Within DFT-HSE06, Al3As2Sb in Cmc21 is found to have a calculated min. direct gap of 1.878 eV.
Within DFT-PBEsol, trigonal Cs₆Te₂SeS in No. 143 is found to have a V/N of 45.1 Å3/atom.
tetragonal SnInMg₂Sr in No. 107 was studied in PET-OMAD-S (machine-learned potential), where its lowest q = 0 optical phonon frequency ν_opt (minus sign if imaginary) equals 64.41 cm-1.
In experiments on CdSe (P63mc), the volume is 28.05 Å³/atom (diffraction). rhombohedral CdSe in No. 160 was studied in PET-MAD-S 1.6 (machine-learned potential), where its V/N equals 28.9 Å3/atom.
Within PET-OMat-S (machine-learned potential), TiNbGeC in P-3m1 is found to have a V/N of 14.0 Å3/atom.
Within PET-OMAD-S (machine-learned potential), hexagonal MoZr₃C₂N₂ in No. 187 is found to have a V/N of 11.4 Å3/atom.
MgZr3Ti2 in P4/mmm was studied in PET-OMat-S (machine-learned potential), where its V/N equals 21.2 Å3/atom.
Within DFT-r2SCAN, monoclinic Be₄Si₃CN₈ in No. 5 (remark: without LO-TO splitting) is found to have an ω_max(Γ) of 1050 cm-1.
orthorhombic Sn₂BaO₃ in No. 74 was studied in LAK (remark: doubtful: it includes the strain energy of another functional's geometry), where its formation enthalpy equals -2.05 eV atom⁻¹.
orthorhombic InZn₂Ti₃ in No. 65 was studied in DFT-HSE06, where its lowest q = 0 optical phonon frequency ν_opt (minus sign if imaginary) equals 139.1 cm-1.
Within DFT-PBEsol, cubic Ni₄TiMg in No. 216 is found to have a compression modulus of 174 GPa.
Within HSEsol, hexagonal TaAs in No. 189 is found to have a calculated bandgap energy of 0.00 eV.
Within vdW-DF-cx, cubic AgLaSrGe in No. 216 is found to have a V/N of 26.9 Å3/atom.
trigonal RuW₂NbN₄ in No. 156 was studied in DFT-HSE06 (remark: doubtful: it includes the strain energy of another functional's geometry), where its formation enthalpy equals -0.28 eV atom⁻¹.
CaGe4O9 in C2 (-1% biaxial strain in the (010) plane) was studied in DFT-r2SCAN, where its static dielectric constant ε0 equals 11.5.
orthorhombic Si₃CSn₂ in No. 44 (biaxially strained by +1.5% in the (100) plane) was studied in DFT-r2SCAN, where its lowest q = 0 optical phonon frequency ν_opt (minus sign if imaginary) equals 66.77 cm-1.
Within MACE-MPA-0 (machine-learned potential), tetragonal GaMg₂AuO₄ in No. 121 (remark: without LO-TO splitting) is found to have an ω_max(Γ) of 579 cm-1.
Within DFT-PBEsol, IrPSe in P213 is found to have a V/N of 16.3 Å3/atom.
hexagonal GaHf₂B₆ in No. 191 was studied in DFT-HSE06 (remark: without LO-TO splitting), where its ω_max(Γ) equals 892 cm-1.
Within DFT-HSE06, tetragonal AlFeLa₂O₆ in No. 87 (biaxially strained by +1.5% in the (001) plane) (remark: not the ground state) is found to have a V/N of 11.7 Å3/atom.
gamma-TaNO (uniaxial strain ∥ [001]: -3%) was studied in DFT-r2SCAN, where its static dielectric constant ε0 equals 37.3.
Within DFT-r2SCAN, monoclinic Zn₃MgGe₂O₈ in No. 8 is found to have a formation enthalpy of -1.83 eV atom⁻¹.
rhombohedral NiFeLa₂O₆ in No. 148 was studied in PET-OMat-S (machine-learned potential), where its Hill shear modulus equals 66.65 GPa, its modulus of elasticity (Hill average) equals 173.6 GPa, its C11 equals 240.2 GPa, its C12 equals 113.1 GPa, its C13 equals 91.76 GPa and its C33 equals 247.2 GPa.
Within PET-MAD-S 1.6 (machine-learned potential), trigonal PbSnGe₂Te₆ in No. 149 (remark: doubtful: it includes the strain energy of another functional's geometry) is found to have a formation enthalpy of -0.21 eV atom⁻¹.
wurtzite MgTe in P63mc (-3% uniaxial strain along [11-20]) was studied in LAK, where its E(ε) − E(0) equals 4.197 meV per atom and its uniaxial stress (tension positive) equals -1.305 GPa.
Within DFT-r2SCAN, trigonal SnHf₂S₃Se₃ in No. 156 (+3% equibiaxial strain in (0001), other strain components zero) is found to have a calculated min. direct gap of 1.311 eV.
Ti3NbPd2 in P4/mmm was studied in DFT (LDA), where its density of states within about 0.2 eV of the Fermi energy equals 1.249 states/eV per atom.
Within HSEsol, orthorhombic MoIrRuNb in No. 47 is found to have a density of states within about 0.2 eV of the Fermi energy of 0.756 states/eV per atom, a mean magnitude of the group velocity on the Fermi surface of 6.404 10⁵ m/s, a Hill shear modulus of 120.8 GPa, a modulus of elasticity (Hill average) of 321.4 GPa, a Poisson's ratio νH in the Hill approximation of 0.331 and a polycrystalline P-wave velocity of 5.919 km/s.
Within DFT (LDA), hexagonal BiTeF in No. 186 is found to have a V/N of 25.9 Å3/atom.
rhombohedral Al₂Zn₃S₅Se in No. 146 (biaxially strained by -1.5% in the (0001) plane) was studied in DFT-PBEsol, where its static dielectric constant ε0 equals 8.7.
tetragonal BeMgSi₂As₄ in No. 82 was studied in DFT-HSE06, where its calculated bandgap energy equals 1.82 eV.
Within DFT-r2SCAN, rhombohedral FeVF₆ in No. 148 (biaxially strained by +2% in the (0001) plane) is found to have a V/N of 13.0 Å3/atom.